Within DFT (PBEsol), AgTi₄SnC₂ (P-6m2, No. 187) (constrained to the MgTi₄SnC₂ lattice) is found to have a resistivity from phonons at 300 K (in the basal plane) of 27.93 μΩ cm, a resistivity from phonons at 300 K (along c) of 144.0 μΩ cm, an electron-phonon coupling constant λ of 0.366 and an electrons' mean free path at 300 K of 5.452 nm.

Ca₄As₂ClBr (P2/m, No. 10) was studied in DFT (r2SCAN), where its hole mass (harmonic mean over directions) equals 0.664 m_e.

Within WC, D022 niobium trialuminide (I4/mmm, No. 139) (-1.5% axial strain in the [100] direction) is found to have a volume of 16 Å³/atom.

Within WC, In₂GaP₂As (I-4m2, No. 119) is found to have a theoretical smallest direct gap of 0.258 eV.

Within PET-MAD-S 1.6 (machine-learned potential), In₃Ga₂AsBi₄ (Imm2, No. 44) is found to have an energy of formation of -0.1 eV/atom.

Within r2SCAN+D3(BJ), Ga2Al2As3Sb (Cmm2) is found to have a hole mass (harmonic mean over directions) of 0.173 m_e.

Within DFT (PBEsol), Zr₂GaC (P6₃/mmc, No. 194) is found to have an elastic constant C33 of 236.0 GPa, an elastic constant C44 of 87.19 GPa, a Poisson's ratio (Hill average) of 0.224, a longitudinal speed of sound in a polycrystal of 6.294 km/s, a transverse speed of sound in a polycrystal of 3.753 km/s and an elastic Debye temperature of 484.8 K.

TaTi₂W₃ (Amm2, No. 38) was studied in PET-OMAD-S (machine-learned potential), where its bulk modulus equals 192 GPa.

SnGe₃Si (Imm2, No. 44) was studied in DFT (PBEsol), where its density of states within about 0.2 eV of the Fermi level equals 0.043 states/eV per atom, its shear modulus (Hill average) equals 40.06 GPa, its Young's modulus (Hill average) equals 99.51 GPa, its Poisson's ratio (Hill average) equals 0.242, its Vickers hardness (empirical estimate) equals 6.049 GPa and its longitudinal speed of sound in a polycrystal equals 4.864 km/s.

Within DFT (LDA), AgPCO (P2₁/m, No. 11) (remark: without LO-TO splitting) is found to have a top optical phonon of 1954 cm-1.

Within hybrid DFT (HSE06), Hf3W2 (R-3m) is found to have a density of states within about 0.2 eV of the Fermi level of 0.444 states/eV per atom, a shear modulus (Hill average) of 86.64 GPa, a Young's modulus (Hill average) of 220.3 GPa, an elastic constant C11 of 293.5 GPa, an elastic constant C12 of 120.9 GPa and an elastic constant C13 of 75.74 GPa.

Within DFT (r2SCAN), nine-layer rhombohedral barium ruthenate (-3.6% axial strain in the [11-20] direction) is found to have a volume of 14 Å³/atom. In experiments on unstrained BaRuO3 (R-3m), the volume is 13.78 Å³/atom (diffraction).

Cd₅S₄Se (R3m, No. 160) was studied in r2SCAN+rVV10, where its theoretical smallest direct gap equals 1.116 eV.

LiCa₂SbO (P4/mmm, No. 123) was studied in rMS-RPBEl, where its volume equals 21 Å³/atom.

Within DFT (LDA), YTiP2 (R-3m) is found to have a density of states within about 0.2 eV of the Fermi level of 0.513 states/eV per atom and a mean Fermi velocity of 4.360 10⁵ m/s.

YAlH6 (R-3m) was studied in GAM, where its density of states within about 0.2 eV of the Fermi level equals 0.026 states/eV per atom.

TaNbCuAl₃ (R3m, No. 160) (+2% axial strain in the [1-100] direction) was studied in vdW-DF3-opt2, where its energy relative to the unstrained cell equals 4.685 meV/atom and its uniaxial stress, positive in tension equals 5.342 GPa.

Within DFT (r2SCAN), Pb₆CdTe₇ (I4/mmm, No. 139) is found to have a mean electron mass of 0.19 m_e.

RbVCl₆ (F-43m, No. 216) was studied in DFT (PBEsol), where its volume equals 29 Å³/atom.

NbZrGe₂As₂ (P4mm, No. 99) was studied in DFT (r2SCAN), where its bulk modulus equals 132 GPa.

LaGaOSeS (P2₁/m, No. 11) was studied in BEEF-vdW, where its mean electron mass equals 1.54 m_e.

BaPd₂Al (P6₃/mmc, No. 194) was studied in DFT (PBEsol), where its bulk modulus equals 59 GPa.

Within MACE-MPA-0 (machine-learned potential), TiIrPtNi (Pmmm, No. 47) (remark: without LO-TO splitting) is found to have a top optical phonon of 229 cm-1.

NbZr₅C₆ (P-3m1, No. 164) (constrained to the NbTi₅C₆ lattice) was studied in r2SCAN+SOC, where its density of states within about 0.4 eV of the Fermi level equals 0.191 states/eV per atom.

Within WC, Sc3AuGa3Si2 (P-62m) is found to have a density of states within about 0.2 eV of the Fermi level of 0.546 states/eV per atom.

MoWTe₄ (P-6m2, No. 187) (SL with (m, n) = (1, 1)) was studied in rMGGAC (remark: doubtful), where its mean electron mass equals 0.83 m_e.

Within DFT (LDA), HfSeTe (P3m1, No. 156) is found to have a volume of 26 Å³/atom.

MgAu₂Al (P4/mmm, No. 123) was studied in DFT (r2SCAN), where its elastic constant C13 equals 105.8 GPa, its elastic constant C33 equals 130.9 GPa, its elastic constant C44 equals 52.21 GPa, its Poisson's ratio (Hill average) equals 0.371, its longitudinal speed of sound in a polycrystal equals 3.797 km/s and its transverse speed of sound in a polycrystal equals 1.719 km/s.

ZnSbAs (P3m1, No. 156) (constrained to the HgSbAs lattice) was studied in PET-OMAD-S (machine-learned potential), where its lowest optical phonon at the zone centre (negative if imaginary) equals 68.53 cm⁻¹.

Within DD-r2SCANH+SOC, Cd₄HgS₄Te (Imm2, No. 44) ((001)-plane biaxial strain: +2%) is found to have a theoretical band gap of 1.3 eV.

Within PET-OMat-S+D3(BJ) (machine-learned potential), SrMg5N2Sb2 (I4/mmm) is found to have an energy of formation of -0.7 eV/atom.

Pd2In3 (P-3m1) (+1% uniaxial strain along [11-20]) was studied in revTPSS, where its density of states within about 0.2 eV of the Fermi level equals 0.303 states/eV per atom.